Computed values

Crystal, Symmetry, Case, Functional, Remark, Result, experimental value
Co₄Mn₃Ge, "P4/mmm, tetragonal", -, GGA-PBEsol, doubtful: it relaxed to a cell whose proportions differ from the given one's by over 8%, electronic density of states near the Fermi level (within about 0.4 eV) 0.664 states/eV per atom; spin polarization ratio near the Fermi energy 72.68 %; max. atomic spin moment m_s 2.893 μB; relative energy vs. I4/mmm ordering 33.90 meV per atom, -
CuMg₇O₈, "R-3m, rhombohedral", -, GGA-PBEsol, -, electronic density of states near the Fermi level (within about 0.4 eV) 0.167 states/eV per atom; spin polarization ratio near the Fermi energy -92.89 %; max. atomic spin moment m_s 0.609 μB, -
Sc3As2Se, P63/mmc, -1.5% uniaxial strain along [0001], mBEEF, -, electronic density of states near the Fermi level (within about 0.4 eV) 0.308 states/eV per atom, -
V3Se4Te2, P3m1, no spin, r²SCAN+D3(BJ), -, electronic density of states near the Fermi level (within about 0.4 eV) 0.841 states/eV per atom, -
V₃ZrO₆, "R-3, rhombohedral", in the ZrNb₃O₆ lattice, GGA-PBEsol, "doubtful: the run may have ended in a false, metastable or unconverged electronic or spin state", electronic density of states near the Fermi level (within about 0.4 eV) 0.729 states/eV per atom; spin polarization ratio near the Fermi energy 79.90 %; max. atomic spin moment m_s 1.784 μB, -
Ni₂MnRhSe₈, "C2/m, monoclinic", external pressure of 1 GPa, vdW-DF2, not the ground state, electronic density of states near the Fermi level (within about 0.4 eV) 0.467 states/eV per atom; spin polarization ratio near the Fermi energy -13.43 %; max. atomic spin moment m_s 2.638 μB, -
TlFe₂Te₃, "Cmcm, orthorhombic", ↑↓↑↓ spin order, MS0, -, electronic density of states near the Fermi level (within about 0.4 eV) 0.410 states/eV per atom; max. atomic spin moment m_s 2.634 μB, -
ordered Nb₂WSi₁.₅Ge₀.₅, "Cm, monoclinic", -, GGA-PBEsol, -, electronic density of states near the Fermi level (within about 0.4 eV) 0.597 states/eV per atom; relative energy vs. Amm2 ordering 0.924 meV per atom, -
hexagonal Mn₅Ge₃, -, (0001)-plane biaxial strain: +2.4%, GGA-PBEsol, -, electronic density of states near the Fermi level (within about 0.4 eV) 0.778 states/eV per atom; spin polarization ratio near the Fermi energy -5.30 %; max. atomic spin moment m_s 2.936 μB; E_strained − E_unstrained 16.38 meV per atom; average in-plane stress (σ_xx + σ_yy)/2 (tensile > 0) 8.321 GPa, "unstrained Mn5Ge3 (hexagonal D8_8 (Mn5Si3 type), P63/mcm): ordered moment 2.82 μB (single crystal, for Mn, 2 K, isothermal dc magnetization)"
ZrB₁₂, "Fm-3m, cubic", (111)-plane biaxial strain: +2.4%, DFT-LDA, -, electronic density of states near the Fermi level (within about 0.4 eV) 0.106 states/eV per atom, -
CuCo₃LaC, "P6/mmm, hexagonal", -, MS-PBEl, -, electronic density of states near the Fermi level (within about 0.4 eV) 0.659 states/eV per atom, -
PtSn₂TaS₈, "P2/m, monoclinic", "ε_biax = +1% in the (001) plane, all other strains zero", r²SCAN+rVV10, "doubtful: the average over energy may be far from the value at the Fermi level itself, and can even change the other way", electronic density of states near the Fermi level (within about 0.4 eV) 0.229 states/eV per atom, -
Sn₂MoZrS₈, "C2/m, monoclinic", -, BEEF-vdW, -, electronic density of states near the Fermi level (within about 0.4 eV) 0.458 states/eV per atom, -
TiAgTe₂, "Cm, monoclinic", -, rMS-RPBEl, -, electronic density of states near the Fermi level (within about 0.4 eV) 0.672 states/eV per atom, -
Ag3Ge, Pm-3m, -, r²SCAN+rVV10, -, electronic density of states near the Fermi level (within about 0.4 eV) 0.303 states/eV per atom, -
Ni₅Pt₃Ge₃Si₅, "Cm, monoclinic", -, r²SCAN+rVV10, -, electronic density of states near the Fermi level (within about 0.4 eV) 0.301 states/eV per atom, -
Ir₅WTi₃Ta₃, "Cmm2, orthorhombic", external pressure of 2.5 GPa, r²SCAN, -, electronic density of states near the Fermi level (within about 0.4 eV) 0.599 states/eV per atom, -
Nb₁₅Ti, "Pm-3m, cubic", -, HSE, -, electronic density of states near the Fermi level (within about 0.4 eV) 1.204 states/eV per atom, -
CuS, P3m1, -, r²SCAN+SOC, -, electronic density of states near the Fermi level (within about 0.4 eV) 0.782 states/eV per atom, -
MnNb2S4Se2, P3m1, no spin, rVV10, -, electronic density of states near the Fermi level (within about 0.4 eV) 0.786 states/eV per atom; energy referenced to the solution from a ferromagnetic initial guess 179.6 meV per Mn atom, -
MoNb₁₀, "C2/m, monoclinic", external pressure of 4 GPa, r²SCAN+SOC, -, electronic density of states near the Fermi level (within about 0.4 eV) 1.230 states/eV per atom, -
CrPt2Cd, P4/mmm, -, HSE, -, electronic density of states near the Fermi level (within about 0.4 eV) 0.507 states/eV per atom; max. atomic spin moment m_s 3.392 μB, -
InNi₈, "I4/mmm, tetragonal", "AFM, alternating (001) planes", MS-B86bl, -, electronic density of states near the Fermi level (within about 0.4 eV) 1.737 states/eV per atom; max. atomic spin moment m_s 0.158 μB, -
Pd₁₈Ta₂Cd₃Li, "I4mm, tetragonal", -, HSE, -, electronic density of states near the Fermi level (within about 0.4 eV) 0.433 states/eV per atom, -